First-principles data

| Crystal | Symmetry | Case | Theory | Remark | Cell volume per atom [Å³ per atom] | experiment |
|---|---|---|---|---|---|---|
| Ta3CN2 | Cm, monoclinic | - | PET-OMat-S (machine-learned potential) | - | 11.7 | - |
| Ni3Au3Sn2 | Pm, monoclinic | - | GGA-PBE | - | 16.5 | - |
| CoNi2Si6 | P-3m1, trigonal | - | revPBE | - | 13.4 | - |
| wurtzite CdTe | P63mc | - | TPSS | - | 36.1 | CdTe (F-43m): volume = 34.01 Å³/atom (diffraction) |
| GaAlNP | P3m1, trigonal | under biaxial strain of -3% in the (10-10) plane | LDA | - | 14.7 | - |
| SnAl2 | Immm, orthorhombic | under an applied pressure of 1 GPa | PET-OMAD-S (machine-learned potential) | - | 19.6 | - |
| KAgH2O2 | Amm2, orthorhombic | under an applied pressure of 6 GPa | PET-OMat-S (machine-learned potential) | - | 11.8 | - |
| HfZrTiN3 | C2/c, monoclinic | - | r²SCAN | - | 11.1 | - |
| ordered Mg0.5Zn0.5O | P3m1, trigonal | - | WC | - | 11.8 | - |
| CaSrTi2O6 | Pmm2 | - | rigid-ion Morse (force field) | doubtful | 11.7 | - |
| ordered Sn0.25Si0.75O2 | Pmmm, orthorhombic | under biaxial strain of +2% in the (001) plane | CHGNet 0.3.0 (machine-learned potential) | - | 9.5 | - |
| PdCuAuBi | F-43m, cubic | under an applied pressure of 5 GPa | LDA | - | 16.5 | - |
| InAl5N6 | P3m1, trigonal | - | rev-vdW-DF2 | - | 11.4 | - |
| MgCd2SeTe2 | P3m1, trigonal | - | BLYP | - | 35.1 | - |
| Sr2VGe2O8 | P4bm, tetragonal | - | PBE+U | - | 15.4 | - |
| NbV4Si3 | I4/mcm, tetragonal | - | r²SCAN | - | 13.6 | - |